First-principles data

Formula & Symmetry & System & Theory & Remark & Top optical phonon [cm⁻¹] & experiment \\
\hline
cubic AgK$_2$SbCl$_6$ & - & - & DFT (PBEsol) & without LO-TO splitting & 283 & - \\
Cd7S3Se2Te2 & Imm2 & - & Stillinger-Weber (force field) & without LO-TO splitting & 364 & - \\
Hg5Zn3S7Se & P3m1 & - & Stillinger-Weber (force field) & without LO-TO splitting & 445 & - \\
diamond (carbon) & - & shear strain of +1.8% between the [110] and [001] directions & DFT (PBEsol) & without LO-TO splitting & 1333 & unstrained C (diamond, Fd-3m): highest zone-centre phonon = 1332 cm⁻¹ (single crystal, T2g, Raman) \\
hcp Fe & P63/mmc & - & DFT (PBEsol) & without LO-TO splitting & 341 & - \\
trigonal tellurium & - & at a pressure of 8 GPa & r2SCAN+rVV10+SOC & without LO-TO splitting & 138 & Te (crystalline tellurium, P3121) at ambient pressure: highest zone-centre phonon = 142 cm⁻¹ (Raman scattering) \\
CuPt-ordered Ga2PAs & R3m & - & MACE-MPA-0+D3(BJ) (machine-learned potential) & without LO-TO splitting & 348 & - \\
Fe$_2$LaCaO$_6$ & Fm$\bar{3}$m & - & MACE-MPA-0 (machine-learned potential) & without LO-TO splitting & 487 & - \\